First-principles data

γ-titanium aluminide
functional: GW (G0W0 from PBE)
DOS near E$_{F}$ (about ±0.2 eV): 0.852 states/eV per atom
average Fermi velocity: 4.022 10⁵ m/s

Rh3Ga2Al (P4/mmm)
functional: AM05
DOS near E$_{F}$ (about ±0.2 eV): 0.385 states/eV per atom

WSeTe (C2/m), ε$_{biax}$ = -1% in the (100) plane
functional: SCAN
DOS near E$_{F}$ (about ±0.2 eV): 0.233 states/eV per atom

Zr$_{2}$CAs (P6$_{3}$/mmc), using the Ti$_{2}$CAs cell parameters
functional: GGA-PBEsol
DOS near E$_{F}$ (about ±0.2 eV): 0.461 states/eV per atom

ScAg$_{2}$In$_{4}$ (P4/mmm)
functional: r2SCAN+rVV10
DOS near E$_{F}$ (about ±0.2 eV): 0.363 states/eV per atom

Ti4IrAg (P4/mmm)
functional: r2SCAN-L
DOS near E$_{F}$ (about ±0.2 eV): 0.536 states/eV per atom

Mg2GaSi (Amm2), -1.5% uniaxial strain along [100]
functional: DFT-LDA
DOS near E$_{F}$ (about ±0.2 eV): 0.222 states/eV per atom
average Fermi velocity: 8.343 10⁵ m/s
strain energy: 1.676 meV atom⁻¹
uniaxial stress (+ tensile, − compressive): -1.940 GPa

SrAu$_{5}$ (P6/mmm)
functional: HSE
remark: doubtful
DOS near E$_{F}$ (about ±0.2 eV): 0.291 states/eV per atom

ZrNi$_{2}$Ge (P6$_{3}$/mmc)
functional: LAK
DOS near E$_{F}$ (about ±0.2 eV): 0.694 states/eV per atom

MgGa$_{3}$ (Pm-3m)
functional: HSE
DOS near E$_{F}$ (about ±0.2 eV): 0.301 states/eV per atom
average Fermi velocity: 14.68 10⁵ m/s

CaPd$_{2}$PSi (I4mm)
functional: GGA-PBEsol
DOS near E$_{F}$ (about ±0.2 eV): 0.444 states/eV per atom
G$_{VRH}$: 46.72 GPa
Young's modulus (Voigt–Reuss–Hill average): 124.6 GPa
single-crystal elastic constant C11: 189.8 GPa
single-crystal elastic constant C12: 58.97 GPa
single-crystal elastic constant C13: 108.5 GPa

In$_{2}$GaN$_{2}$As (P3m1), [1-100], [11-20] shear strain component = +4.5%
functional: r²SCAN
DOS near E$_{F}$ (about ±0.2 eV): 0.072 states/eV per atom
strain energy: 5.734 meV atom⁻¹
stress in shear: 2.384 GPa

211 MAX phase Ta$_{2}$AlC, ε$_{biax}$ = -1.2% in the (10-10) plane
functional: GGA-PBEsol
DOS near E$_{F}$ (about ±0.2 eV): 0.336 states/eV per atom
strain energy: 5.139 meV atom⁻¹
⟨σ$_{∥}$⟩ (tension positive): -4.883 GPa

Mg$_{4}$IrAgSn$_{2}$ (P-6m2)
functional: HISS
DOS near E$_{F}$ (about ±0.2 eV): 0.181 states/eV per atom

TaRh (P4/mmm)
functional: rMS-RPBEl
DOS near E$_{F}$ (about ±0.2 eV): 0.742 states/eV per atom
average Fermi velocity: 6.284 10⁵ m/s

Zr$_{6}$AlSn (P4/mmm)
functional: DFT-LDA
DOS near E$_{F}$ (about ±0.2 eV): 0.926 states/eV per atom

Ti$_{6}$AgGe (P-6m2), using the Ti$_{6}$AgSn cell parameters
functional: MS1
remark: doubtful: the average over energy may be far from the value at the Fermi level itself, and can even change the other way
DOS near E$_{F}$ (about ±0.2 eV): 1.130 states/eV per atom

MgHfIrZn (F-43m)
functional: optPBE-vdW
DOS near E$_{F}$ (about ±0.2 eV): 0.565 states/eV per atom
average Fermi velocity: 4.887 10⁵ m/s

Zr4CN3 (R-3m), +4.5% shear strain between [0001] and [1-100]
functional: GGA-PBEsol
DOS near E$_{F}$ (about ±0.2 eV): 0.291 states/eV per atom
strain energy: 14.32 meV atom⁻¹
stress in shear: 8.467 GPa

Ru3Cu2Ag (P3m1), on the lattice of Ru3Ir2Ag
functional: LDA (VWN)
DOS near E$_{F}$ (about ±0.2 eV): 1.110 states/eV per atom
largest atomic spin magnetic moment: 0.000 μB

ordered MnFeHf$_{0.5}$Zr$_{0.5}$Si$_{2}$ (C222)
functional: GGA-PBEsol
DOS near E$_{F}$ (about ±0.2 eV): 0.612 states/eV per atom
spin polarisation near the Fermi level: -33.77 %
largest atomic spin magnetic moment: 1.927 μB

ordered Sr$_{0.5}$Ca$_{0.5}$PtGe$_{3}$ (Amm2)
functional: HISS
DOS near E$_{F}$ (about ±0.2 eV): 0.269 states/eV per atom

LiAlSn (F-43m), on the lattice of LiAlGe
functional: MS2
DOS near E$_{F}$ (about ±0.2 eV): 0.030 states/eV per atom

Mg2ScAg (F-43m)
functional: rev-vdW-DF2
DOS near E$_{F}$ (about ±0.2 eV): 0.597 states/eV per atom
average Fermi velocity: 4.459 10⁵ m/s

Zr$_{2}$TaB$_{6}$ (P6/mmm)
functional: MS1
DOS near E$_{F}$ (about ±0.2 eV): 0.198 states/eV per atom

hexagonal MnCoGe (P63/mmc), +0.8% biaxial strain in the (10-10) plane
functional: AM05
DOS near E$_{F}$ (about ±0.2 eV): 0.857 states/eV per atom
spin polarisation near the Fermi level: -32.92 %
largest atomic spin magnetic moment: 2.937 μB
experiment: MnCoGe (hexagonal Ni2In-type, P63/mmc): ordered moment 2.4 μB (for Mn, NMR)

PtCu$_{2}$Zn$_{3}$ (P4/mmm), using the PtAu$_{2}$Zn$_{3}$ cell parameters
functional: r2SCAN+SOC
DOS near E$_{F}$ (about ±0.2 eV): 0.267 states/eV per atom

AgZn$_{2}$Ga (R3m)
functional: HSE
DOS near E$_{F}$ (about ±0.2 eV): 0.267 states/eV per atom
average Fermi velocity: 10.30 10⁵ m/s

TiTa2Si6 (C222)
functional: DFT-LDA
DOS near E$_{F}$ (about ±0.2 eV): 0.244 states/eV per atom

NiBi$_{2}$ (C2/m), +2.4% [001] uniaxial strain, lateral dimensions fixed
functional: HISS
DOS near E$_{F}$ (about ±0.2 eV): 0.350 states/eV per atom
strain energy: 3.416 meV atom⁻¹
uniaxial stress (+ tensile, − compressive): 1.837 GPa

ZrPtIn (P63/mmc)
functional: GGA-PBEsol
DOS near E$_{F}$ (about ±0.2 eV): 0.452 states/eV per atom
G$_{VRH}$: 40.93 GPa
Young's modulus (Voigt–Reuss–Hill average): 112.5 GPa
single-crystal elastic constant C11: 217.9 GPa
single-crystal elastic constant C12: 166.1 GPa
single-crystal elastic constant C13: 88.13 GPa

Ni$_{4}$HgSb (C2/m)
functional: SOGGA11
DOS near E$_{F}$ (about ±0.2 eV): 0.906 states/eV per atom